Formula  Symmetry  System  Theory  Remark  Result  observed
cubic sodium strontium arsenide NaSrAs(110)  F-43m, No. 216  15.1 Å thick film  HISS+SOC  -  calculated direct band gap 1.830 eV  -
scheelite-type CaMoO4  I41/a  Se substituting for O, 1 in 16  HSE  -  calculated largest energy gap near the Fermi level 3.168 eV; calculated highest occupied to lowest unoccupied eigenvalue gap 3.168 eV  undoped CaMoO4 (I41/a): band gap 4.76 eV (single crystal, optical absorption edge)
triclinic Mo4S4Se3Te  P1, No. 1  P-for-S substitution (site 1 of 4), site fraction 1/8  r2SCAN+D3(BJ)  -  lattice parameter a 3.279 Å; lattice constant b 5.675 Å; cell length c 13.07 Å; average distance from the impurity site to the 3 nearest atoms 2.410 Å; relative variation of the volume per atom -1.687 %  -
rhombohedral intermetallic Nb2W3Mo2  R-3m, No. 166  neutral vacancy on the Nb sublattice, 28-atom supercell  GGA-PBEsol  -  D(E) averaged from about 0.4 eV below to about 0.4 eV above EF 0.578 states/eV per atom  -
monoclinic Al3PAs2(100)  C2, No. 5  17.8 Å thick film  optPBE-vdW  -  calculated band-gap energy 1.10 eV  -
MgCd2Se3  Imm2  (010) surface, 19.2 Å film  GGA-PBEsol  -  E_vac − E_VBM 6.00 eV  -
rhombohedral titanium silicide Ti5Si(10-10)  R32, No. 155  8.6 Å thick film  HSE  -  calculated band-gap energy 0.00 eV  -
monoclinic Sr6AsP2At3  C2/m, No. 12  -  r²SCAN  -  cell volume per atom 36.6 Å³ per atom  -
purple plague (AuAl2)  Fm-3m, No. 225  Hf-for-Au substitution, with 12.5% hafnium  r²SCAN  -  average distance from the impurity site to the 8 nearest atoms 2.812 Å; relative variation of the volume per atom 2.287 %  -
tetragonal rubidium platinum oxide Rb3PtO4  I4/mmm, No. 139  neutral vacancy on the Rb sublattice (4-fold site), 32-atom supercell  GGA-PBEsol  -  D(E) averaged from about 0.4 eV below to about 0.4 eV above EF 0.981 states/eV per atom  -
γ′-Ni3Al  Pm-3m  Fe substituting for Al, 25% Fe  MS0  -  D(E) averaged from about 0.4 eV below to about 0.4 eV above EF 0.445 states/eV per atom; spin polarization P close to the Fermi level -41.04 %; M_tot per cell 8.765 μB; highest spin magnetic moment among all atomic sites 3.204 μB  -
cubic vanadium chromium manganese germanide VCrMnGe(110)  F-43m, No. 216  6.1 Å thick film  GGA-PBEsol  doubtful  net spin moment 0.68 μB per atom  -
trigonal intermetallic Pd2AgSn2  P-3m1, No. 164  -  GGA-PBEsol  -  D(E) averaged from about 0.4 eV below to about 0.4 eV above EF 0.303 states/eV per atom  -
cubic intermetallic V3Ni  Pm-3n, No. 223  Bi-for-Ni substitution, site fraction 1/8  r²SCAN  -  energy of substitution 2.28 eV  -
cubic intermetallic HfIrCuAl(110)  F-43m, No. 216  4.4 Å thick film  r2SCAN+SOC  -  D(E) averaged from about 0.2 eV below to about 0.2 eV above EF 0.900 states/eV per atom  -
rhombohedral intermetallic Pd3NiGa4  R3, No. 146  Mn-for-Ni substitution, site fraction 1/4  r²SCAN  -  D(E) averaged from about 0.4 eV below to about 0.4 eV above EF 0.250 states/eV per atom; spin polarization P close to the Fermi level -6.17 %; M_tot per cell 4.603 μB; highest spin magnetic moment among all atomic sites 4.090 μB  -